Simulation summary

Calculations on a sheet of ZrSe2 with GGA-PBE yield a mean in-plane stiffness (2D Young's modulus) of 61.61 N/m.

Calculations on PtNiGeSi [P2₁] (under biaxial strain of +3% in the (100) plane, other dimensions fixed) with GGA-PBEsol yield a total density of states (TDOS) at E_F of 0.399 states/eV per atom, a ΔE vs. the undeformed cell of 22.39 meV/atom and a ⟨σ_∥⟩ (tension positive) of 8.133 GPa.

With MACE-MPA-0+D3(BJ) (machine-learned potential), we obtain for ordered In₀.₅Ga₀.₅S [R3m] a formation enthalpy of -0.6 eV per atom.

Calculations on Al₃BSb₄ [P4̄3m] (-1% [001] uniaxial strain) with GGA-PBE yield a calculated density of 4.474 g cm⁻³, a ⟨d_NN⟩ of 2.486 angstrom, a shortest Sb–neighbor distance in the first coordination shell of 2.373 angstrom, a longest center-to-vertex distance in the Sb coordination polyhedron of 2.678 angstrom and a mean strain normal to the load axis of 0.331 %.

Calculations on CdZnGe₂O₆ [R3] (cell parameters taken from CdZnSn₂O₆) with GGA-PBEsol yield a computed direct band gap of 0.859 eV.

Calculations on AgCu₄In [P6̄m2] with GGA-PBEsol yield a formation enthalpy of 0.1 eV per atom.

With GGA-PBE, we obtain for ordered In₀.₅Al₀.₅Sb [P4̄m2] (-0.75% biaxial strain parallel to (001)) an a-axis lattice constant of 4.508 angstrom, a lattice constant c of 6.465 angstrom, a calculated density of 4.871 g cm⁻³, a ⟨d_NN⟩ of 2.742 angstrom, a shortest Al–neighbor distance in the first coordination shell of 2.709 angstrom and a longest center-to-vertex distance in the Al coordination polyhedron of 2.709 angstrom.

With PET-OMAD-S (machine-learned potential), we obtain for AlMoN2 [R-3m] a formation enthalpy of -0.9 eV per atom.

With GGA-PBE, we obtain for BaCaAu₂Si₂ [Pmm2] an electronic DOS in a window of about ±0.2 eV centered on the Fermi energy of 0.561 states/eV per atom.

When InP (F-43m) is measured, the Poisson's ratio is 0.292 (isotropic average of measured elastic constants), the microindentation hardness is 4.1 GPa and the transverse speed of sound is 3.08 km/s. When InP (zincblende, F-43m) is measured, the longitudinal speed of sound is 5.13 km/s (300 K). Calculations on wurtzite InP [P63mc] with GGA-PBEsol yield an elastic constant C33 of 130.2 GPa, an elastic constant C44 of 26.45 GPa, a Poisson's ratio (Hill) of 0.294, an estimated Vickers hardness (empirical correlation) of 4.822 GPa, a v_L (polycrystal) of 4.786 km/s and a polycrystalline shear wave velocity of 2.587 km/s.

Calculations on Mg₆CdFeO₈ [P4/mmm] with GGA-PBE yield a largest local magnetic moment (spin contribution) of 3.545 μB.

With PBE+D4, we obtain for a two-dimensional crystal of Sb₂Te₃ an electron affinity χ of 4.2 eV.

With LDA, we obtain for Ba₂PbHfO₆ [P4/mmm] a computed VBM–CBM gap of 1.5 eV.

With PBE+U, we obtain for EuClBr [Pnma] an atomic volume of 28 Å³ per atom.

Calculations on Ge₂O₃H₂ [R3̄] (shear strain of +0.75% between the [112̄0] and [11̄00] directions) with rev-vdW-DF2 yield a m_e* of 1.05 m_e.

Calculations on RuSi [F4̄3m] with revPBE (remark: doubtful: the cell is unstable against strain in DFT) yield a modulus of rigidity (Hill average) of 6.44 GPa and a VRH Young's modulus of 19.01 GPa.

Calculations on SnGe₃Si₂N₈ [Pm] (-1% [100] uniaxial strain) with GGA-PBE yield a computed VBM–CBM gap of 2.2 eV.

Calculations on chalcopyrite CuInTe₂ with PBE+D3 yield a lowest ω_opt(Γ) (< 0 if imaginary) of 51.06 cm^-1.

In experiments on unstrained InN (cubic, F-43m), the density is 6.97 g/cm³ (X-ray). Calculations on InN [F-43m] (-3% biaxial strain in the (001) plane) with GGA-PBE yield a calculated density of 6.803 g cm⁻³, a ⟨d_NN⟩ of 2.172 angstrom, a shortest N–neighbor distance in the first coordination shell of 2.172 angstrom, a longest center-to-vertex distance in the N coordination polyhedron of 2.172 angstrom and an out-of-plane strain ε_⊥ for the (001) orientation of 3.686 %.

Calculations on ordered ZnS₀.₈₇₅Se₀.₁₂₅ [P3m1] with HSE06@PBE yield a computed VBM–CBM gap of 2.7 eV.

Calculations on CuGaCl₄ [C2/m] with HSEsol yield a computed direct band gap of 2.330 eV.

With LDA, we obtain for BaSrPCl [P4/mmm] an electronic DOS in a window of about ±0.2 eV centered on the Fermi energy of 0.151 states/eV per atom and an average band velocity magnitude at E_F of 2.784 10⁵ m/s.

Calculations on a two-dimensional crystal of ordered W₀.₅Mo₀.₅Se₂ (+2.4% uniaxial strain along the shortest lattice vector) with GLLB-SC yield a computed VBM–CBM gap of 2.0 eV.

Calculations on PbZrO₃ [P4mm] with LDA yield a computed VBM–CBM gap of 2.1 eV.